Calculated properties

PBE+D3(BJ) gives β-GaAlO3 (+1.6% uniaxial strain along [100], other dimensions held) a theoretical direct band gap of 3.405 eV. In experiments on GaAlO3 (alloy, R-3c), the band gap is 6.45 eV (film, XPS energy-loss onset).